Task: estimate the LDA result for the (11-20) face of rhombohedral CdInAsS (space group R3m) (film 8.5 angstroms in thickness).
Answer: calculated band gap 1.16 eV

Task: estimate the HSE06 result for the (100) face of tetragonal Li2RaGeSe4 (space group I-42m) (film 3.5 angstroms in thickness).
Answer: calculated band gap 2.59 eV

Task: estimate the LDA result for tetragonal Cs2MnCl4Br2 (space group I4/mmm).
Answer: calculated band gap 0.91 eV

Q: What does rev-vdW-DF2 give for LaPt2ZnSi (space group P4/nmm)?
A: The calculated band gap is 0.00 eV.

Task: estimate the r²SCAN result for trigonal ditantalum nitride (space group P-31m).
Answer: calculated band gap 0.00 eV
Experimentally, Ta2N (phase not stated) has a band gap of 0 eV (metallic, no gap).

Task: estimate the HSEsol result for monoclinic CsZnBr3 (space group C2/m).
Answer: calculated band gap 4.92 eV

Task: estimate the HSE12s result for the (010) surface of AgCdInSe3 (space group Cm) (8.5 Å film).
Answer: calculated band gap 2.07 eV

Q: What does PBEsol give for a freestanding sheet of indium(III) chloride?
A: The calculated band gap is 3.97 eV.

Q: What does HSE06 give for monoclinic Hf2Ta3Si4 (space group P2_1/c)?
A: The calculated band gap is 0.00 eV.

Task: estimate the HSE06 result for zinc blende aluminium phosphide (space group F-43m).
Answer: calculated band gap 2.30 eV
Measurements on it find a band gap of 2.5 eV.

Task: estimate the PBEsol result for the (001) face of orthorhombic Ca2BN2F (space group Pnma) (film 14.9 angstroms in thickness).
Answer: calculated band gap 2.46 eV

Q: What does HSE06+D3 give for a freestanding sheet of monoclinic SnSSe (space group C2/m) (2-layer)?
A: The calculated band gap is 1.66 eV.
In experiments on SnSSe (alloy, P-3m1), the band gap is 1.59 eV (nanostructure, diffuse reflectance).

Task: estimate the HSE12s result for the (010) face of monoclinic Pt2AuZn6 (space group C2/m) (film 3.8 angstroms in thickness).
Answer: calculated band gap 0.00 eV

Q: What does HSE06 give for the (11-20) face of trigonal Ni2In2Bi (space group P3m1) (film 8.8 angstroms in thickness)?
A: The calculated band gap is 0.00 eV.

Q: What does LDA give for the (110) face of Heusler TiCo2Sn (space group Fm-3m) (film 6.4 angstroms in thickness)?
A: The calculated band gap is 0.00 eV.

Q: What does vdW-DF give for the (10-10) surface of Sc3Au2CuZn3 (space group P-62m) (12.2 Å film)?
A: The calculated band gap is 0.00 eV.

Q: What does r²SCAN give for Fe3Pd4Ni2 (space group C2/m)?
A: The calculated band gap is 0.00 eV.

Task: estimate the HSE06 result for tetragonal Ni2AuSn (space group I4/mmm).
Answer: calculated band gap 0.00 eV

Q: What does PBEsol give for Zn6S5Te (space group C2)?
A: The calculated band gap is 1.61 eV.

Task: estimate the HSE06 result for a (0001) slab of Fe2Al (around 10 Å thick, {111} surface in the parent cubic setting).
Answer: calculated band gap 0.00 eV

Q: What does LDA give for the (11-20) face of hexagonal vanadium digermanide (space group P6_222) (film 4.0 angstroms in thickness)?
A: The calculated band gap is 0.00 eV.

Q: What does HSE06 give for the (110) face of tetragonal Hf5NbFe4 (space group P4/mmm) (film 8.8 angstroms in thickness)?
A: The calculated band gap is 0.00 eV.

Q: What does HSE06 give for the (311) surface of L12 Pd3Sn (space group Pm-3m) (7.2 Å film)?
A: The calculated band gap is 0.00 eV.

Q: What does HSE06 give for the (11-20) face of trigonal Al4PAs3 (space group P3m1) (film 9.9 angstroms in thickness)?
A: The calculated band gap is 2.32 eV.

Task: estimate the LDA result for ZrSe2 (space group Fd-3m).
Answer: calculated band gap 0.00 eV
When ZrSe2 (P-3m1) is measured, the band gap is 1.2 eV.

Q: What does HSE06 give for the (010) surface of La5RuSn2 (space group Pbam) (18.7 Å film)?
A: The calculated band gap is 0.00 eV.

Task: estimate the TASK result for monoclinic InGaTeS (space group Pm).
Answer: calculated band gap 1.39 eV

Q: What does HSE06 give for monoclinic Pb4O2SBr2 (space group C2/m)?
A: The calculated band gap is 2.41 eV.

Q: What does rev-vdW-DF2 give for a (101) slab of Y5RuAg4 (roughly 10 angstroms thick, using the ordered phase's crystallographic axes, outermost silver atoms replaced by gold)?
A: The calculated band gap is 0.00 eV.

Task: estimate the HSE12 result for Nb2Te3 (space group C2/m).
Answer: calculated band gap 0.00 eV

Task: estimate the N12 result for tetragonal Ta2AgPd3Cu2 (space group I4/mmm).
Answer: calculated band gap 0.00 eV

Task: estimate the HSE06 result for the (010) face of double perovskite Sr2YSbO6 (film 8.8 angstroms in thickness).
Answer: calculated band gap 3.87 eV